First-principles data

Sc2Zn2O5 (space group No. 194) / DFT-PBE / V/N: 12.6 Å³ per atom
Ba2FeNbO6 (space group P4/mmm), +1.5% biaxial strain in the (001) plane / DFT-PBE (remark: not the ground state) / V/N: 14.0 Å³ per atom
Co2IrTa (space group No. 123) / PET-OMat-S (machine-learned potential) / V/N: 13.1 Å³ per atom
NiPdSi2 (space group No. 11) / DFT-PBE / V/N: 13.7 Å³ per atom
InCuI4 (space group No. 10) / PET-OMAD-S+D3(BJ) (machine-learned potential) / V/N: 29.4 Å³ per atom
SnGeSe2 (space group R-3m) / SevenNet-l3i5 (machine-learned potential) / V/N: 25.4 Å³ per atom
TiWV2O8 (space group No. 6) / revTPSS / V/N: 10.6 Å³ per atom
fluorite cadmium(II) fluoride / PBE+D3 / V/N: 13.6 Å³ per atom; vs experiment: volume 13.03 Å³/atom (diffraction)
InBP2 (space group P-3m1) / DFT-r2SCAN / V/N: 17.3 Å³ per atom
AlIn2Y2N5 (space group No. 166), (0001) plane strained biaxially by +1% / PET-OMAD-S (machine-learned potential) / V/N: 12.5 Å³ per atom
1T-tin(IV) selenide (space group No. 164), (0001) plane strained biaxially by +1% / DFT (LDA) / V/N: 24.8 Å³ per atom; vs experiment: unstrained SnSe2 (P-3m1): volume 25.64 Å³/atom (diffraction)
tetragonal IrV / DFT-PBEsol / V/N: 13.5 Å³ per atom; vs experiment: volume 13.79 Å³/atom (diffraction)
Zr2SrBaO6 (space group No. 44), (010) plane strained biaxially by -3% / SevenNet-l3i5+D3(BJ) (machine-learned potential) / V/N: 14.0 Å³ per atom
NbTa7 (space group No. 229) / DFT-PBE / V/N: 18.3 Å³ per atom
TiCu (space group Amm2), -1% uniaxial strain along [100] / DFT-r2SCAN / V/N: 14.3 Å³ per atom; vs experiment: unstrained TiCu (P4/mmm): volume 14.08 Å³/atom (diffraction)
ScMgKN2 (space group No. 115), under an applied pressure of 3 GPa / PET-OMAD-S (machine-learned potential) / V/N: 17.8 Å³ per atom
Bi2Pd2Ba (space group No. 123) / DFT-PBEsol / V/N: 26.7 Å³ per atom
SnSi2CGe2 (space group No. 44), (001) plane strained biaxially by +2% / DFT-PBEsol / V/N: 19.4 Å³ per atom
Ge2SSe (space group No. 31) / rev-vdW-DF2 / V/N: 22.3 Å³ per atom
CdMn5S6 (space group C2/m) / DFT-PBE (remark: not the ground state) / V/N: 17.6 Å³ per atom
4H-SiC (space group P63mc), +4.5% biaxial strain in the (0001) plane / MACE-MPA-0 (machine-learned potential) / V/N: 11.5 Å³ per atom; vs experiment: unstrained SiC (24-layer polytype, R3m): volume 10.37 Å³/atom (diffraction)
WCoSi2 (space group P4/mmm) / DFT-PBE / V/N: 12.6 Å³ per atom
VTlP2Br2 (space group No. 187) / PBE+D3(BJ) / V/N: 23.0 Å³ per atom
In3Ga2AlP6 (space group P3m1) / PET-OMat-S (machine-learned potential) / V/N: 23.6 Å³ per atom